{"formula": "InGeO3", "sg": "P-31m", "xc": "SevenNet-l3i5 (machine-learned potential)", "minimum optical phonon frequency ω_min at the Γ point (imaginary modes negative) [cm^-1]": 72.80}
{"formula": "C14H24N2NiO15P4", "sg": "C2/c", "xc": "N12-SX", "maximum spin magnetic moment on a single atom [μB]": 1.701}
{"formula": "BaCa5O6", "sg": "C2/m", "case": "+3% biaxial strain in the (001) plane", "xc": "r2SCAN", "remark": "doubtful", "direction-averaged hole mass mh (harmonic mean) [m_0]": 0.997}
{"formula": "C34H16", "sg": "P21/c", "case": "-2.25% biaxial strain in the (001) plane", "xc": "rVV10", "direction-averaged hole mass mh (harmonic mean) [m_0]": 2.413, "energy relative to the unstrained structure [meV atom⁻¹]": 0.571, "mean biaxial stress (tension positive) [GPa]": -0.474}
{"formula": "IrNi4Ag", "sg": "P3m1", "xc": "PBEsol", "polycrystalline transverse sound velocity [km s⁻¹]": 2.497, "Debye temperature from elastic constants [K]": 361.6}
{"formula": "C13H6Cl2N3O2", "sg": "P21/c", "case": "-3% biaxial strain in the (001) plane", "xc": "r2SCAN+D3(BJ)", "computed minimum direct band gap [eV]": 0.878}
{"formula": "LaClAt2", "sg": "R3m", "xc": "PET-MAD-S 1.6+D3(BJ) (machine-learned potential)", "atomic volume [Å3/atom]": 39.5}
{"formula": "Sc2S2Te", "sg": "Immm", "case": "+3% biaxial strain in the (001) plane, other dimensions held", "xc": "r2SCAN", "electron effective mass m* [m_0]": 0.90}
{"formula": "NbRhPtPd", "sg": "P4mm", "xc": "PBEsol", "computed Eg [eV]": 0.00}
{"formula": "rutile iridium dioxide", "xc": "r2SCAN+rVV10", "remark": "doubtful: it includes the strain energy of another functional's geometry", "heat of formation [eV per atom]": -0.99, "measured": "formation enthalpy = -242.7 kJ/mol (298.15 K)"}
{"formula": "SrCaF4", "sg": "P4/mmm", "case": "-3% biaxial strain in the (001) plane", "xc": "PBEsol", "computed Eg [eV]": 6.95}
{"formula": "Sn3Pb5O8", "sg": "I4mm", "xc": "SevenNet-l3i5 (machine-learned potential)", "atomic volume [Å3/atom]": 20.5}
{"formula": "V4FeSe4", "sg": "I4/m", "xc": "PBEsol", "atomic volume [Å3/atom]": 15.7}
{"formula": "IrPtCuAl3", "sg": "Pmm2", "xc": "LAK", "density of states N(E) averaged over approximately EF ± 0.2 eV [states/eV per atom]": 0.472}
{"formula": "Sr2Pt4SnGeSi2", "sg": "P-4m2", "case": "at 8 GPa", "xc": "r2SCAN", "atomic volume [Å3/atom]": 18.6}
{"formula": "NbCo2", "sg": "P63/mmc", "case": "-1.5% biaxial strain in the (10-10) plane", "xc": "HSE06", "remark": "doubtful", "atomic volume [Å3/atom]": 13.7, "measured": "unstrained NbCo2 (Fd-3m): volume = 12.95 Å³/atom (diffraction)"}
{"formula": "C7H3ClN2O2", "sg": "P-1", "case": "at 3 GPa", "xc": "evGW0@r2SCAN", "computed minimum direct band gap [eV]": 5.598}
{"formula": "TlInF2", "sg": "Amm2", "xc": "PBEsol", "remark": "doubtful", "orientationally averaged electronic relative permittivity εr,∞": 5.754, "long-wavelength refractive index n∞ averaged over polarisation directions": 2.399}
{"formula": "BaVI4", "sg": "P2/m", "xc": "rev-vdW-DF2", "total magnetic moment per atom [μB per atom]": 0.50}
{"formula": "BaSe2Mo2O11", "sg": "Cmc21", "case": "+0.75% biaxial strain in the (010) plane", "xc": "PBEsol", "atomic volume [Å3/atom]": 15.4}
{"formula": "PdAgZnAl", "sg": "F-43m", "xc": "PET-OMat-S (machine-learned potential)", "G_VRH [GPa]": 33.56, "polycrystalline Young's modulus (Hill) [GPa]": 92.13, "elastic stiffness constant C11 [GPa]": 136.6, "elastic stiffness constant C12 [GPa]": 112.3, "elastic stiffness constant C44 [GPa]": 64.36, "νH": 0.372}
{"formula": "MgZnS2", "sg": "P-4m2", "case": "-0.75% biaxial strain in the (001) plane", "xc": "PBEsol", "energy relative to the unstrained structure [meV atom⁻¹]": 0.566, "mean biaxial stress (tension positive) [GPa]": -0.537}
{"formula": "TaNb3S8", "sg": "Imm2", "case": "at 1.5 GPa", "xc": "r2SCAN+D3(BJ)", "lattice parameter along the a axis [angstrom]": 3.311, "b-axis lattice constant [angstrom]": 23.40, "c [angstrom]": 5.744, "density [g/cc]": 5.345, "⟨dNN⟩ [angstrom]": 2.457, "shortest S nearest-neighbour distance [angstrom]": 2.440}
{"formula": "CaSc2FeO6", "sg": "R-3", "xc": "SCAN", "total magnetic moment per atom [μB per atom]": 0.20}